Simulation summary

With DD-r2SCANH with spin-orbit coupling, we obtain for Sr2SiS4 [P21] a theoretical energy band gap of 4.81 eV. Experimentally, Sr2SiS4 (P21/m) has an optical gap of 4.35 eV (roughly, the onset of absorption, at an unstated temperature, by diffuse reflectance, on a powder).